When C<sub>4</sub>H<sub>6</sub>N<sub>4</sub>O<sub>4</sub> in R-3 (under 4 GPa) is calculated with rVV10, the average volume per atom is 8.0 Å^3/atom. In experiments on C4H6N4O4 (R-3) at ambient pressure, the volume is 9.41 Å³/atom (293 K, diffraction). When orthorhombic zinc germanium dinitride in Pna2<sub>1</sub> (-1% strain applied along the [001] axis) is calculated with DFT-PBEsol, the average volume per atom is 11.3 Å^3/atom. Experimentally, unstrained ZnGeN2 (Pna21) has a volume of 11.40 Å³/atom (diffraction). We ran MS1 on ruthenium iridium oxide (RuIrO<sub>4</sub>) in Pmn2<sub>1</sub> and found that its average volume per atom is 10.6 Å^3/atom. When potassium gold lithium telluride (K<sub>2</sub>AuLiTe<sub>2</sub>) in C2/m is calculated with DFT-PBEsol, the average volume per atom is 36.1 Å^3/atom. We ran DFT-HSE06 on calcium aluminum chromium fluoride (Ca<sub>2</sub>AlCrF<sub>10</sub>) in P-1 (under 3 GPa) and found that its average volume per atom is 13.1 Å^3/atom. We ran EAM (force field) on intermetallic Ti<sub>4</sub>CoCu<sub>8</sub>Al<sub>3</sub> in P4/mmm (under 16 GPa) (remark: doubtful: it relaxed to a cell whose proportions differ from the given one's by over 8%) and found that its average volume per atom is 12.4 Å^3/atom. When C<sub>14</sub>H<sub>14</sub>N<sub>4</sub>O<sub>4</sub> in P-1 (under 0.5 GPa) is calculated with r2SCAN+rVV10, the average volume per atom is 8.7 Å^3/atom. In experiments on C14H14N4O4 (P-1) at ambient pressure, the volume is 9.93 Å³/atom (298 K, diffraction). When intermetallic Pt<sub>4</sub>Ni<sub>3</sub> in R3 (ferromagnetic order) is calculated with rVV10, the average volume per atom is 14.2 Å^3/atom. We ran PET-OMat-S (machine-learned potential) on LaCu2AsP in Fmm2 and found that its average volume per atom is 17.9 Å^3/atom. We ran PBEsol0+SOC on LaAsO3 in R3m and found that its average volume per atom is 19.7 Å^3/atom. When intermetallic VRh<sub>2</sub> in I4/mmm is calculated with AM05, the average volume per atom is 13.2 Å^3/atom. When intermetallic Au<sub>3</sub>Cu in Pm-3m (-2% isotropic strain within the (111) plane) is calculated with DFT-PBEsol, the average volume per atom is 15.7 Å^3/atom. In the lab, unstrained Au3Cu (Pm-3m) shows a volume of 17.07 Å³/atom (diffraction). We ran PET-OMat-S (machine-learned potential) on platinum silver silicide (Pt<sub>5</sub>AgSi) in P4/mmm and found that its average volume per atom is 16.0 Å^3/atom. When magnesium niobium oxide (Mg<sub>3</sub>Nb<sub>6</sub>O<sub>11</sub>) in P-3m1 is calculated with DFT-r2SCAN, the average volume per atom is 11.8 Å^3/atom. In experiments on Mg3Nb6O11 (P-3m1), the volume is 11.80 Å³/atom (diffraction). We ran DFT-PBEsol on URh2Si2 in I4/mmm ((110)-plane biaxial strain: +3.6%) and found that its average volume per atom is 16.6 Å^3/atom. Experiment gives unstrained URh2Si2 (I4/mmm) a volume of 16.10 Å³/atom (diffraction). We ran DFT-r2SCAN on intermetallic TiFe<sub>2</sub>In in P4/mmm (90-degree spiral spin configuration) (remark: doubtful) and found that its average volume per atom is 15.2 Å^3/atom. When NbAl<sub>3</sub>CN<sub>3</sub> in P3m1 is calculated with PET-OMat-S (machine-learned potential), the average volume per atom is 9.6 Å^3/atom. When La<sub>2</sub>AsPO<sub>8</sub> in I-4 (+1% strain applied along the [100] axis) is calculated with DFT-HSE06, the average volume per atom is 12.9 Å^3/atom. We ran DFT (LDA) on beryllium mercury sulfide (BeHg<sub>3</sub>S<sub>4</sub>) in P-43m (under 0.5 GPa) and found that its average volume per atom is 21.2 Å^3/atom. We ran DFT-r2SCAN on intermetallic Ni<sub>2</sub>AgSn<sub>2</sub> in P3m1 and found that its average volume per atom is 17.0 Å^3/atom. We ran DFT (LDA) on PbGeSeO<sub>6</sub> in P312 (+0.75% strain applied along the [0001] axis) and found that its average volume per atom is 12.6 Å^3/atom. When intermetallic MoRu<sub>2</sub>Ni in P4/mmm (+0.8% strain applied along the [100] axis) is calculated with DFT-PBEsol, the average volume per atom is 13.1 Å^3/atom. When intermetallic TiCo<sub>2</sub>Al<sub>5</sub> in I4/mmm is calculated with DFT-PBEsol, the average volume per atom is 13.5 Å^3/atom. When europium palladium boride (EuPd<sub>3</sub>B) in Pm-3m is calculated with DFT-HSE06, the average volume per atom is 16.4 Å^3/atom. In experiments on it, the volume is 14.78 Å³/atom (diffraction). When Fe4IrAl5 in P4/mmm is calculated with DFT-PBEsol, the average volume per atom is 11.9 Å^3/atom. We ran PET-OMAD-S (machine-learned potential) on Ga2Al3BAs6 in Cm (+1.2% biaxial strain in the (010) plane) and found that its average volume per atom is 21.5 Å^3/atom. We ran DFT-PBEsol on Ti<sub>2</sub>SiMoC<sub>4</sub> in P3m1 and found that its average volume per atom is 12.1 Å^3/atom. We ran SG4 on potassium barium iridium oxide (K<sub>2</sub>BaIrO<sub>5</sub>) in Immm (-0.5% isotropic strain within the (001) plane) and found that its average volume per atom is 15.5 Å^3/atom. When C<sub>14</sub>H<sub>4</sub>F<sub>6</sub>N<sub>4</sub> in P-1 is calculated with PBEsol+D3, the average volume per atom is 10.4 Å^3/atom. Experimentally, C14H4F6N4 (P-1) has a volume of 11.05 Å³/atom (100 K, diffraction). When Ca2ScBiSn2O9 in Cmmm is calculated with MACE-MPA-0 (machine-learned potential), the average volume per atom is 13.6 Å^3/atom. We ran MS2 on Ti<sub>2</sub>PSb in P6<sub>3</sub>/mmc and found that its average volume per atom is 17.7 Å^3/atom. When Ca2MgCu2 in Immm is calculated with PET-OMat-S (machine-learned potential), the average volume per atom is 23.1 Å^3/atom.